PET-OMat-S (machine-learned potential) run on Pt2GeSi [#31] finished: heat of formation = -0.56 eV/atom
PET-OMAD-S+D3(BJ) (machine-learned potential) run on In3GaSe4 [P3m1] finished: heat of formation = -0.43 eV/atom
PET-OMat-S (machine-learned potential) run on Fe3Zn [#221], on the lattice of Fe3Ag finished: bulk modulus B0 = 133 GPa
DFT (PBEsol) run on Ga2AlSb3 [#186] (remark: doubtful: the gap is so narrow that the bands may be inverted) finished: CBM effective mass = 0.02 m_e
DFT (PBEsol) run on SrCaZrPtO6 [#47] (remark: doubtful) finished: electronic density of states near the Fermi level (within about 0.2 eV) = 0.243 states/eV per atom
DFT (PBEsol) run on BFN [#123], -1.6% biaxial strain in the (110) plane finished: (110) out-of-plane strain = 0.968 %
DFT (PBEsol) run on Li8SiGeO8 [#38], -0.8% uniaxial strain along [010] finished: unit-cell parameter a = 5.975 angstrom, lattice parameter b = 7.606 angstrom, length of lattice vector c = 7.321 angstrom, ρ = 2.837 g cm⁻³, average distance from each atom to its closest neighbor = 1.806 angstrom, minimum distance from Si to its nearest neighbors = 1.648 angstrom
SevenNet-l3i5 (machine-learned potential) run on Li3VTe3S [R3m] finished: stiffness matrix element C44 = 5.91 GPa
DFT (r2SCAN) run on Cd2TiSnO6 [#146], -0.8% biaxial strain in the (0001) plane finished: volume = 12.4 Å³/atom
DFT (PBE) run on rock-salt HfN [Fm-3m] finished: volume = 11.7 Å³/atom [measured: volume 11.53 Å³/atom (diffraction)]
DFT (PBEsol) run on CaCu5-type lanthanum pentanickel, +0.8% biaxial strain in the (0001) plane finished: (0001) out-of-plane strain = -0.591 %
DFT (PBEsol) run on LiAgSe [#4] finished: minimum distance from Li to its nearest neighbors = 2.595 angstrom, longest center-to-vertex distance in the Li coordination polyhedron = 3.363 angstrom
DFT (PBE) run on LuAP [#161] (remark: without LO-TO splitting) finished: highest Γ-point phonon frequency = 715 cm^-1
DFT-LDA run on MoReS4, sheet finished: electron work function = 4.67 eV
hybrid DFT (HSE06) run on GeBiSbSe4, two-dimensional structure finished: conduction band minimum below the vacuum level = 4.68 eV
DFT (PBEsol) run on delta-niobium mononitride (remark: without LO-TO splitting) finished: highest Γ-point phonon frequency = 409 cm^-1
r2SCAN+D3(BJ) run on gold [#225] finished: electronic density of states near the Fermi level (within about 0.2 eV) = 0.267 states/eV per atom, average band velocity magnitude at EF = 14.31 10⁵ m/s
DFT (PBE) run on InAlP2 [P-4m2] finished: unit-cell parameter a = 4.043 angstrom, length of lattice vector c = 5.727 angstrom, ρ = 3.614 g cm⁻³, average distance from each atom to its closest neighbor = 2.442 angstrom, minimum distance from P to its nearest neighbors = 2.405 angstrom, longest center-to-vertex distance in the P coordination polyhedron = 2.554 angstrom
DFT (r2SCAN) run on Ca4PdO6 [R-3c] finished: unit-cell parameter a = 9.299 angstrom, length of lattice vector c = 11.22 angstrom, ρ = 4.300 g cm⁻³, average distance from each atom to its closest neighbor = 2.162 angstrom, minimum distance from Pd to its nearest neighbors = 2.023 angstrom, longest center-to-vertex distance in the Pd coordination polyhedron = 2.023 angstrom
PET-OMat-S (machine-learned potential) run on Tl2AgTiF6 [Fm-3m], +1.5% biaxial strain in the (001) plane, other dimensions held finished: E_strain = 1.753 meV per atom, average in-plane normal stress (+ tensile, − compressive) = 0.956 GPa
DFT (PBE) run on BaRhAgAs2 [I-4m2], +3% biaxial strain in the (001) plane finished: electronic density of states near the Fermi level (within about 0.2 eV) = 0.611 states/eV per atom, E_strain = 6.227 meV per atom, average in-plane normal stress (+ tensile, − compressive) = 1.875 GPa
DFT-LDA run on Mo2Se3Te, two-dimensional structure finished: computed minimum direct energy gap = 1.313 eV
non-SCC DFTB (tight binding) run on SiO2 [P6222], -1% biaxial strain in the (11-20) plane finished: E_strain = 1.754 meV per atom, average in-plane normal stress (+ tensile, − compressive) = -2.158 GPa
DFT (PBE) run on 8H-silicon carbide [#186], +0.8% uniaxial strain along [1-100] finished: volume = 10.6 Å³/atom [measured: unstrained SiC (8-layer polytype, P63mc): volume 10.34 Å³/atom (diffraction)]